First-principles data

Measurements on Na4OBr2 (I4/mmm) find a volume of 21.77 Å³/atom (diffraction). PBE predicts that Na₄OBr₂ (I4/mmm) has a V/N of 22.6 Å3/atom.

vdW-DF-C09 gives Cd₆Se₃Te₂S (Cm) (remark: doubtful: it includes the strain energy of another functional's geometry) an enthalpy of mixing ΔH_mix from the R3m end members Cd₂SeTe and Cd₂SeS of -2.371 meV atom⁻¹.

PBEsol gives pyrite-type PdSb₂ (111) (7.5 Å slab) a vacuum work function of 4.25 eV.

PET-OMat-S+D3(BJ) (machine-learned potential) predicts that In₆Te₃Se₂S (Cm) has a V/N of 31.8 Å3/atom.

PBE+D3 gives ordered Bi₄Te₂.₅Se₀.₅ (P2/m) (remark: doubtful: it includes the strain energy of another functional's geometry) an enthalpy of mixing ΔH_mix from the R3̄m end members Bi₄Te₃ and Bi₄Se₃ of 0.307 meV atom⁻¹.

PBE+rVV10L gives a sheet of HfSSe (P3m1) (2 layers) a calculated bandgap energy of 0.63 eV.

MS2 predicts that rock-salt LaTe (Fm3̄m) has a D(E) averaged from about 0.2 eV below to about 0.2 eV above E_F of 0.645 states/eV per atom and a mean Fermi velocity ⟨v_F⟩ of 6.993 10⁵ m/s.

r²SCAN predicts that Sn_{Al} (next to 6 Al and 6 Ti) in TiNbAlC (P6̄m2) (25% Sn doping) has a D(E) averaged from about 0.4 eV below to about 0.4 eV above E_F of 0.342 states/eV per atom.

r²SCAN predicts that neutral Liᵢ in rutile SnO₂ (P4₂/mnm) (supercell of 24 atoms, under oxygen-rich conditions) (remark: doubtful: it includes the strain energy of another functional's geometry) has a defect formation enthalpy ΔH_f of -0.57 eV.

PBE predicts that a neutral Si vacancy (6-fold site) in Ge3Si3N8 (R-3m) (28-atom cell) has a mean outward relaxation of the nearest neighbours around the defect of 0.138 Å and a maximum displacement of a host atom from its unrelaxed position of 0.138 Å.

As measured, AlN (P63mc) has a volume of 10.43 Å³/atom (diffraction). MEAM (force field) gives zinc-blende AlN a V/N of 10.4 Å3/atom.

HSE06@PBE predicts that Ga₃P₂As (100) (I4̄m2) (5.8 Å slab) has an electron affinity of 4.74 eV.

PW91 gives CaF2-type NiSi₂ a D(E) averaged from about 0.2 eV below to about 0.2 eV above E_F of 0.292 states/eV per atom and a mean Fermi velocity ⟨v_F⟩ of 6.827 10⁵ m/s.

PBE gives neutral In_{Al} (next to 2 As and 2 Sb) in ordered In₀.₆Al₀.₄As₀.₄Sb₀.₆ (Imm2) (30-atom host supercell) (remark: doubtful) a calculated energy separation between the highest filled and lowest empty states of 0.000 eV.

PBE+SOC gives InI (010) (Cmcm) (18.7 Å slab) an E_surf of 0.05 J/m^2.

SevenNet-l3i5+D3(BJ) (machine-learned potential) gives Na3AuO (Pm-3m) a V/N of 18.6 Å3/atom.

LDA predicts that ordered In₀.₅Ga₀.₅Se₀.₅Te₀.₅ (Cm) has a ΔE_f of -0.34 eV/atom.

PBEsol predicts that wurtzite MgTe (101̄0) (7.9 Å slab) has an E_surf of 0.32 J/m^2.

PBE predicts that MnP-type NiGe (100) (13.5 Å slab) has an average nearest-neighbor distance of 2.367 Å, a distance between the top and bottom atomic planes of the slab of 12.72 Å and a shortest interatomic contact of 2.330 Å.

HSE06 gives CuGaSTe (112̄0) (R3m) (4.0 Å slab) an electron affinity of 3.35 eV.

Experimentally, Mg0.25Zn0.75O (alloy, wurtzite, P63mc) has a band gap of 3.8 eV (film, 300 K, optical absorption). WC predicts that Cu_{Mg} in ordered Mg₀.₂₅Zn₀.₇₅O (P3m1) (substituted fraction x = 1/4) has a calculated widest band gap in the vicinity of the Fermi level of 0.451 eV and a calculated energy separation between the highest filled and lowest empty states of 0.000 eV.

PBEsol gives InVC₂ (P6₃mc) a m_e* of 0.78 mₑ.

MACE-MPA-0+D3(BJ) (machine-learned potential) predicts that Se8S (P1) (remark: doubtful: it relaxed to a cell whose proportions differ from the given one's by over 8%) has a modulus of rigidity (Hill average) of 6.92 GPa, a Hill Young's modulus E_H of 18.60 GPa, a maximum zone-centre phonon frequency ω_max of the modelled cell of 284.2 cm-1, an alloy formation energy referenced to the P3121 phases of selenium and sulfur of 9.829 meV atom⁻¹ and a VRH Poisson's ratio of 0.344.

PBE gives neutral V_{Cu} (4-fold site) in hexagonal CuS (supercell of 36 atoms, under copper-rich conditions) a defect formation enthalpy ΔH_f of 0.68 eV.

LDA predicts that the (110) surface of TiVGe4 (F222) (8.6 Å film) has a D(E) averaged from about 0.2 eV below to about 0.2 eV above E_F of 0.660 states/eV per atom, a spin polarization P close to the Fermi level of 9.96 % and a maximum atom-resolved spin moment of 1.798 μB.

PBEsol gives neutral V_{N} in ordered Sc₀.₅In₀.₅N (I4₁/amd) (32-atom host supercell) a mean outward relaxation of the nearest neighbours around the defect of -0.009 Å and a maximum displacement of a host atom from its unrelaxed position of 0.209 Å.

PET-OMat-S (machine-learned potential) gives MnAuZn₂ (P4/mmm) a bulk modulus of 100 GPa.

LDA gives Ag_{Zn} in chalcopyrite ZnGeAs₂ (25% Ag doping, +3% biaxial strain in the (001) plane) a calculated energy separation between the highest filled and lowest empty states of 0.000 eV.

PBE predicts that ZrSnSe₄ (110) (Imma) (8.2 Å slab) has an E_surf of 0.22 J/m^2.

r²SCAN predicts that CoFe (001) (Imma) (11.9 Å slab) has a D(E) averaged from about 0.2 eV below to about 0.2 eV above E_F of 0.519 states/eV per atom, a spin polarization P close to the Fermi level of -55.40 % and a maximum atom-resolved spin moment of 3.083 μB.

LDA predicts that a neutral La vacancy (site 3 of 3) in La3LuO6 (Cm) (30-atom cell) has a net spin magnetisation per cell of 3 μB and a maximum atom-resolved spin moment of 0.356 μB.

PBE predicts that TiWO₅ (100) (Pmn2₁) (5.7 Å slab) (remark: doubtful: it includes the strain energy of another functional's geometry) has an E_surf of 0.60 J/m^2.